Compound & Space group & System & Theory & Remark & Result & experiment \\
\hline
rock-salt barium sulphide & - & biaxially strained by +1% in the (001) plane & PBEsol & - & mass density 4.297 g cm⁻³; ⟨d_NN⟩ 3.171 Å; minimum first-shell coordination distance d_min of S 3.171 Å; longest S–neighbour distance in the first coordination sphere 3.213 Å; strain along the (001) plane normal -0.313 % & unstrained BaS (cubic, Fm-3m): density = 4.3 g/cm³ (293 K) \\
O8 Ti1 V1 W2 & Pmmm, orthorhombic & biaxially strained by +3% in the (001) plane & LDA & doubtful & N(E) within ~0.4 eV of E_F 0.675 states/eV per atom & - \\
Ge2Si3 & C2/m & - & GFN1-xTB (tight binding) & - & mean atomic volume 23 Å³/atom & - \\
theta-aluminium oxide & - & biaxially strained by -3% in the (001) plane & LDA & - & mean atomic volume 9 Å³/atom & unstrained Al2O3 (C2/m): volume = 9.37 Å³/atom (diffraction) \\
ordered ZnS0.5Se0.5 & P3m1, trigonal & - & LAK & - & mean atomic volume 22 Å³/atom & - \\
copper gallium ditelluride & R3m, rhombohedral & - & r2SCAN & - & mean atomic volume 28 Å³/atom & - \\
Se3 Te5 V2 W2 & P3m1, trigonal & - & rev-vdW-DF2 & - & mass density 7.973 g cm⁻³; ⟨d_NN⟩ 2.620 Å; lattice constant a 3.465 Å; unit cell dimension c 26.93 Å; average distance from the V site to its 6 nearest neighbors 2.603 Å & - \\
Ag4 Al5 Cu1 & P-6m2, hexagonal & [0001] axis strained uniaxially by -0.75% & PET-MAD-S 1.6 (machine-learned potential) & - & total energy per atom referenced to zero strain 0.338 meV per atom; uniaxial stress σ (positive in tension) -0.857 GPa & - \\
ordered Sn0.3Si0.7 & R3m, rhombohedral & - & PET-OMAD-S (machine-learned potential) & without LO-TO splitting & highest-frequency Γ mode without LO–TO splitting 463 cm^-1 & - \\
ordered In0.5Al0.5N & Pmc2_1, orthorhombic & - & PBE & - & computed direct band gap 1.253 eV & In0.5Al0.5N (alloy, wurtzite, P63mc): optical gap = 2.56 eV (film, sputtered on sapphire, degenerate n-type 10^20-10^21 cm-3, Burstein-Moss shifted) \\
TiSi5C6 & P3m1 & -0.5% uniaxial strain along [11-20] & PBEsol & - & mean atomic volume 11 Å³/atom & - \\
O5 Ta1 W1 & Pmma, orthorhombic & - & r2SCAN & - & N(E) within ~0.4 eV of E_F 0.254 states/eV per atom & - \\
As2 Ga1 In4 P3 & R3m, rhombohedral & biaxially strained by +1.2% in the (0001) plane & PBE+D3 & - & mean atomic volume 27 Å³/atom & - \\
Cu3 Mg2 O5 & Imm2, orthorhombic & - & LDA & - & N(E) within ~0.2 eV of E_F 0.778 states/eV per atom & - \\
Al1 Ga1 In2 N4 & Cm, monoclinic & - & r2SCAN & - & lowest optical phonon frequency at Γ (imaginary shown as negative) 94.84 cm^-1 & - \\
Ca1 O2 Se1 Ti1 & P4/mmm, tetragonal & - & MACE-MPA-0 (machine-learned potential) & - & lowest optical phonon frequency at Γ (imaginary shown as negative) -288.4 cm^-1 & - \\